Computed values

Ge2SiO6 (space group C2/c, monoclinic) by DFT-r2SCAN => calculated band gap 4.6 eV
ordered Sr0.25Ca0.75O (space group R-3m, rhombohedral) by DFT-HSE06 => calculated band gap 5.0 eV
Li5SbO5 (space group C2/m, monoclinic) by DFT-HSE06 => calculated band gap 5.0 eV
MgMnB2O5 (space group P-1) by DFT-HSE06 => calculated band gap 5.1 eV
Ge(SeO3)2 (space group P21/c, monoclinic) by DFT-HSE06 => calculated band gap 5.9 eV; vs measured: band gap = 5.27 eV (powder, optical diffuse reflectance)
wurtzite-derived Zn2SbN3 by r²SCAN+rVV10 => calculated band gap 0.6 eV; vs measured: Zn2SbN3 (alloy, P63mc): band gap = 1.55 eV (film, 4.25 K, near-band-edge photoluminescence)
AgInSeS (space group I212121, orthorhombic) by DD-r²SCANH with spin-orbit coupling => calculated band gap 1.4 eV
CdAl4P4Se (space group R3m) by DFT-HSE06 => calculated band gap 2.2 eV
Cd3BeS4 (space group I-42m), start: r²SCAN by GW (G0W0@r²SCAN) => calculated band gap 3.1 eV
CaLa2Te4 (space group P2/m, monoclinic) by DFT-HSE06 => calculated band gap 1.4 eV
Bi8CdGe7Se20 (space group P3m1, trigonal) by DFT-HSE06 => calculated band gap 0.9 eV
Li2Pb2S3 (space group C2/m) by HSE06+D3 => calculated band gap 1.1 eV
Ba8SnW16O51(TeO3)7 (space group Cm, monoclinic) by DFT-HSE06 => calculated band gap 4.0 eV
2H-MoTe2 (space group P63/mmc, hexagonal) by DFT-HSE06 => calculated band gap 1.2 eV; vs measured: band gap = 1.0 eV (2H)
CaB2O4 (space group Pbcn, orthorhombic) by DFT-HSE06 => calculated band gap 7.0 eV
Hg3ZnTe4 (space group I-42m) by DFT-HSE06 => calculated band gap 0.5 eV
Ra3Tm2O6 (space group I4/mmm) by DFT-r2SCAN (remark: 4f levels left out) => calculated band gap 2.7 eV
LiTbO2 (space group Pnma, orthorhombic) by DFT-HSE06 (remark: 4f levels left out) => calculated band gap 6.2 eV
beta-Al2TiO5 (space group Cmcm, orthorhombic) by GW (G0W0@r²SCAN) => calculated band gap 5.7 eV
Sc2Te3 (space group Fddd, orthorhombic) by DFT-HSE06 => calculated band gap 0.6 eV
AlSb (space group F-43m) by G0W0 with spin-orbit coupling => calculated band gap 1.8 eV; vs measured: band gap = 1.58 eV (sphalerite, 300 K, indirect)
Bi7Ru16VO48 (space group P-31m, trigonal) by DFT-r2SCAN => calculated band gap 0.0 eV
defect chalcopyrite CdGa2Te4 (space group I-4, tetragonal) by HSE06+D3 => calculated band gap 1.8 eV
SrCu2Sb2 (space group P4/nmm, tetragonal) by r²SCAN+rVV10 => calculated band gap 0.0 eV; vs measured: band gap = 0 eV (a metal, no gap)